Calculated properties

r2SCAN+rVV10 gives tetragonal copper niobium sulfide (Cu3NbS4) in I-42m, no. 121 a magnetic moment per atom of 0.00 Bohr magnetons per atom.
DFT (PBE) predicts that monoclinic GaCrS3 (gallium chromium sulfide) in C2/m, no. 12 has a V/N of 19.0 Å³ per atom.
HSE06 hybrid DFT predicts that trigonal NaBaBiF6 (sodium barium bismuth fluoride) in P3, no. 143 has a V/N of 15.6 Å³ per atom.
r2SCAN+rVV10 predicts that rhombohedral CuSbCl6 in R3, no. 146 has a magnetic moment per atom of 0.00 Bohr magnetons per atom.
r2SCAN meta-GGA gives monoclinic K3Cd2IrO6 (potassium cadmium iridium oxide) in C2/m, no. 12 (remark: the magnetic order is undecided) a largest atom-resolved magnetic moment of 0.87 μ_B, a saturation magnetization of 0.00 T, an abs((N_↑ − N_↓)/(N_↑ + N_↓)) at EF of 0.0 % and a lowest energy among non-FM spin configurations, referenced to FM of -2 meV per magnetic atom.
r2SCAN+U gives Cs2V2HF5 in Cmcm a V/N of 16.5 Å³ per atom.
HSE06 hybrid DFT gives orthorhombic intermetallic CsKPt in Pnma, no. 62 a calculated Eg (direct) of 2.25 eV.
r2SCAN+rVV10 predicts that orthorhombic Tl2HgTe4 (thallium mercury telluride) in Fddd, no. 70 has a calculated density of 7.67 g/cm3, a signed distance to the hull of all other phases (positive above) of 43 meV atom⁻¹, an atomization energy per atom of 2.38 eV/atom and a N(EF) of 0.05 per eV per atom.
HSE06 hybrid DFT gives tetragonal Rb2SnI (rubidium tin iodide) in I-42m, no. 121 a calculated band gap of 1.29 eV.
HSEsol predicts that monoclinic La2BrCl2 in C2/m, no. 12 has a signed distance to the hull of all other phases (positive above) of 32 meV atom⁻¹.
r2SCAN+U gives rhombohedral Cs3Bi2Mn2O9 (cesium bismuth manganese oxide) in R32, no. 155 an E_f of -1.50 eV/atom.
DFT (PBE) gives trigonal GaGd2AsS2 in P-3m1, no. 164 a magnetic moment per atom of 0.00 Bohr magnetons per atom.
HSE06 hybrid DFT gives NaCaYF6 in P-6 a calculated band gap of 9.88 eV.
r2SCAN meta-GGA gives rhombohedral KBaYB2O6 in R3m, no. 160 an E_f of -3.05 eV/atom.
r2SCAN meta-GGA gives orthorhombic CsAgCl2 (cesium silver chloride) in Pna2_1, no. 33 an E_f of -1.43 eV/atom.
r2SCAN meta-GGA predicts that triclinic Bi2RuOsO8 (bismuth ruthenium osmium oxide) in P-1, no. 2 has an E_f of -1.23 eV/atom.
r2SCAN+rVV10 gives trigonal NaLiCo3S4 (sodium lithium cobalt sulfide) in P3m1, no. 156 a calculated density of 3.52 g/cm3, a signed distance to the hull of all other phases (positive above) of 39 meV atom⁻¹ and an atomization energy per atom of 4.10 eV/atom.
r2SCAN meta-GGA predicts that scheelite-type lanthanum arsenate has a calculated density of 5.77 g/cm3, a signed distance to the hull of all other phases (positive above) of 8 meV atom⁻¹ and an atomization energy per atom of 5.63 eV/atom.
HSE06 hybrid DFT gives orthorhombic SrCaCu2P2 (strontium calcium copper phosphide) in Pnnm, no. 58 a calculated Eg (direct) of 0.65 eV, a calculated density of 4.43 g/cm3 and a signed distance to the hull of all other phases (positive above) of 11 meV atom⁻¹.
r2SCAN meta-GGA predicts that tetragonal RhIrO4 (rhodium iridium oxide) in I4_1md, no. 109 (remark: the magnetic order is undecided) has a magnetic moment per atom of 0.05 Bohr magnetons per atom.
r2SCAN meta-GGA gives rhombohedral KTcTlH9 (potassium technetium thallium hydride) in R3, no. 146 an E_f of -0.09 eV/atom.
r2SCAN+rVV10 predicts that rhombohedral La2SeF4 in R-3m, no. 166 has a V/N of 16.6 Å³ per atom.
r2SCAN meta-GGA gives cubic V6CoSb (vanadium cobalt antimonide) in Pm-3, no. 200 a calculated density of 7.36 g/cm3, a signed distance to the hull of all other phases (positive above) of 114 meV atom⁻¹, an atomization energy per atom of 4.52 eV/atom and a N(EF) of 1.27 per eV per atom.
HSE06 hybrid DFT predicts that NiMn2Cr2Se6 in R-3 has a Heyd–Scuseria–Ernzerhof (HSE06) energy gap Eg of 0.95 eV.
HSE06 hybrid DFT gives Cd3MnTe4 in Pmn21 a magnetic moment per atom of 0.00 Bohr magnetons per atom.
r2SCAN meta-GGA predicts that rhombohedral Ca6WMoO12 (calcium tungsten molybdenum oxide) in R-3, no. 148 has an E_f of -3.00 eV/atom.
r2SCAN+rVV10 gives trigonal CIPSe (CuInP2Se6) in P-31c, no. 163 a V/N of 23.4 Å³ per atom.
r2SCAN meta-GGA gives tetragonal Fe2CoAs (iron cobalt arsenide) in P4/mmm, no. 123 a magnetic moment per atom of 1.92 Bohr magnetons per atom.
HSEsol gives rock-salt CdS in Fm-3m a magnetic moment per atom of 0.00 Bohr magnetons per atom.
HSE06 hybrid DFT gives chalcopyrite AgTlSe2 a V/N of 29.3 Å³ per atom. When AgTlSe2 (P-31m) is measured, the volume is 28.01 Å³/atom (diffraction).
r2SCAN+rVV10 gives monoclinic Li2CrTcO4 (lithium chromium technetium oxide) in Cm, no. 8 an E_f of -2.07 eV/atom.
r2SCAN+U predicts that monoclinic CrVF4 (chromium vanadium fluoride) in C2/m, no. 12 has a calculated density of 3.89 g/cm3.